Simulation summary

PET-OMAD-S+D3(BJ) (machine-learned potential) run on Ag2TaNbO6 [R3], +2% biaxial strain in the (11-20) plane finished: volume = 12.0 Å³ per atom
DFT (PBE) run on YCuOS [No. 25], (001) biaxial strain, ε = +2.4% finished: minimum optical phonon frequency ω_min at the Γ point (imaginary modes negative) = 76.72 cm⁻¹
DFT (PBE) run on mercury selenide [No. 154] (remark: doubtful) finished: ⟨ε∞⟩ = 8.638; vs lab value: HgSe (F-43m): electronic permittivity 12.2
rev-vdW-DF2 run on InGaSe2 [R3m] finished: compression modulus = 27 GPa
MS2 run on BC₂N [No. 17], at a pressure of 6 GPa finished: calculated direct gap Eg,dir = 2.727 eV
mBJ run on gamma-HAlO₂ [No. 36], (010) biaxial strain, ε = +1.6% (remark: doubtful) finished: mh* (harmonic average over directions) = 1.429 m0
DFT (PBEsol) run on Pd₄SiGe [No. 187] finished: ΔHf = -0.50 eV/atom
WC run on HfTi₂VO₈ [No. 3], (010) biaxial strain, ε = +1.6% finished: calculated band gap = 0.00 eV
DFT (r2SCAN) run on NbP [I41md] finished: compression modulus = 194 GPa; vs lab value: bulk modulus 207 GPa (synchrotron XRD in a diamond anvil cell)
MACE-MPA-0 (machine-learned potential) run on Fe2GaSi [P-6m2] finished: ΔHf = -0.24 eV/atom
DFT (PBE) run on Ta₂Nb₅C₇ [No. 12], C2/m atomic arrangement with 33% mixed pairs finished: ΔHf = -0.64 eV/atom
MACE-MPA-0 (machine-learned potential) run on PbSi₂Ge₃ [No. 21] finished: volume = 24.5 Å³ per atom